Simulation summary

r2SCAN gives Ti₇MnO₁₆ in P1̄ (remark: the magnetic order is undecided) a max. atomic moment of 2.47 μB, a saturation magnetization of 0.14 T and an E(lowest non-FM order) − E(FM) of 0.0 meV per magnetic atom.
r2SCAN predicts that Co2NiAl3 in P-3m1 has a max. atomic moment of 0.83 μB, a saturation magnetization of 0.26 T, a magnitude of the spin polarization at the Fermi level of 38 % and an E(lowest non-FM order) − E(FM) of 22 meV per magnetic atom.
r2SCAN+rVV10 predicts that OsCr₂₃O₇₂ in Pm (remark: the magnetic order is undecided) has a max. atomic moment of 0.41 μB and a saturation magnetization of 0.02 T.
r2SCAN predicts that MgNiW4N8 in P2/m has a max. atomic moment of 0.55 μB, a saturation magnetization of 0.00 T, a magnitude of the spin polarization at the Fermi level of 0.00 % and an E(lowest non-FM order) − E(FM) of -9 meV per magnetic atom.
r2SCANh gives MoRbS₂ in P2₁/m a max. atomic moment of 2.03 μB and a saturation magnetization of 0.00 T.
r2SCAN+rVV10 gives Pd₈Rh₉Mn₄Mg₁₂Sr₂ in P3̄m1 a max. atomic moment of 3.89 μB, a saturation magnetization of 0.00 T, a magnitude of the spin polarization at the Fermi level of 0.00 % and an E(lowest non-FM order) − E(FM) of -30 meV per magnetic atom.
r2SCAN gives MnSrGe in P4/nmm a max. atomic moment of 4.03 μB, a saturation magnetization of 0.00 T and an E(lowest non-FM order) − E(FM) of -279 meV per magnetic atom. In the lab, it shows an ordered moment of 3.29 μB (for Mn, at a low temperature, by neutron diffraction).
r2SCAN gives Sr2Gd5As3Te4 in I4/mmm a max. atomic moment of 7.05 μB, a saturation magnetization of 0.00 T, a magnitude of the spin polarization at the Fermi level of 0.00 % and an E(lowest non-FM order) − E(FM) of -20 meV per magnetic atom.
r2SCAN gives PtNi₂Co₃ in C2 a max. atomic moment of 2.04 μB, a saturation magnetization of 1.26 T, a magnitude of the spin polarization at the Fermi level of 67 % and an E(lowest non-FM order) − E(FM) of 34 meV per magnetic atom.
r2SCAN+U predicts that MnHgGe₂Te₂O₁₂ in P3̄ has a max. atomic moment of 4.35 μB, a saturation magnetization of 0.00 T and an E(lowest non-FM order) − E(FM) of -1 meV per magnetic atom.
r2SCAN gives MnB₃₁N₃₂ in P4̄3m (remark: the magnetic order is undecided) a max. atomic moment of 2.81 μB, a saturation magnetization of 0.12 T and an E(lowest non-FM order) − E(FM) of 0.0 meV per magnetic atom.
PBEsol predicts that TiRbTe₂ in R3̄m (remark: the magnetic order is undecided) has a max. atomic moment of 0.84 μB, a saturation magnetization of 0.00 T, a magnitude of the spin polarization at the Fermi level of 0.00 % and an E(lowest non-FM order) − E(FM) of -1 meV per magnetic atom.
r2SCAN+U gives gamma-lithium iron(III) oxide in I4₁/amd a max. atomic moment of 3.96 μB, a saturation magnetization of 0.00 T and an E(lowest non-FM order) − E(FM) of -176 meV per magnetic atom. As measured, it has an ordered moment of 4.5 μB (tetragonal, for Fe, 77 K).
r2SCAN+rVV10 gives W₆TaFeSe₁₆ in Amm2 (remark: the magnetic order is undecided) a max. atomic moment of 2.56 μB, a saturation magnetization of 0.02 T, a magnitude of the spin polarization at the Fermi level of 100 % and an E(lowest non-FM order) − E(FM) of 0.0 meV per magnetic atom.
r2SCAN gives CuPd₃RhSc₅ in P4/nmm (remark: the magnetic order is undecided) a max. atomic moment of 0.34 μB and a saturation magnetization of 0.05 T.
r2SCAN gives Pt₂₁Co₃Tm₈ in I4/mmm (remark: 4f moments left out; the magnetic order is undecided) a max. atomic moment of 1.96 μB, a saturation magnetization of 0.13 T and a magnitude of the spin polarization at the Fermi level of 11 %.
PBE0 gives AuMg₇Ca₂₄O₃₂ in C2/m (remark: the magnetic order is undecided) a max. atomic moment of 0.50 μB and a saturation magnetization of 0.01 T.
r2SCAN+U gives Ba4Fe3Cr(SO4)8 in P1 a max. atomic moment of 3.47 μB, a saturation magnetization of 0.00 T and an E(lowest non-FM order) − E(FM) of -1 meV per magnetic atom.
r2SCAN+rVV10 predicts that Ba2Nd2Hg2H in I-4 (remark: 4f moments left out; the magnetic order is undecided) has a max. atomic moment of 0.06 μB, a saturation magnetization of 0.05 T and a magnitude of the spin polarization at the Fermi level of 18 %.
r2SCAN predicts that LaFe3Si2 in P63/mmc has a max. atomic moment of 2.76 μB, a saturation magnetization of 0.74 T, a magnitude of the spin polarization at the Fermi level of 13 % and an E(lowest non-FM order) − E(FM) of 11 meV per magnetic atom.
r2SCAN gives CeRhAuSi in Cmcm a max. atomic moment of 0.97 μB, a saturation magnetization of 0.00 T, a magnitude of the spin polarization at the Fermi level of 0.00 % and an E(lowest non-FM order) − E(FM) of -6 meV per magnetic atom.
r2SCAN predicts that Au₂₀Co₁₈Ge₃ in P3̄ (remark: the magnetic order is undecided) has a max. atomic moment of 1.97 μB and a magnitude of the spin polarization at the Fermi level of 49 %.
r2SCAN predicts that PtNb₂Se₆ in P3̄m1 (remark: the magnetic order is undecided) has a max. atomic moment of 0.58 μB, a saturation magnetization of 0.10 T, a magnitude of the spin polarization at the Fermi level of 63 % and an E(lowest non-FM order) − E(FM) of 0.0 meV per magnetic atom.
r2SCAN+U gives CaFeO₃ (calcium ferrate(IV)) in Pnma a max. atomic moment of 3.65 μB, a saturation magnetization of 0.87 T, a magnitude of the spin polarization at the Fermi level of 100 % and an E(lowest non-FM order) − E(FM) of 14 meV per magnetic atom. Measurements on CaFeO3 (Pnma) find an ordered moment of 3.5 μB (for Fe, the larger of two Fe moments, in a spiral model, at 15 K, by neutron diffraction, on a powder).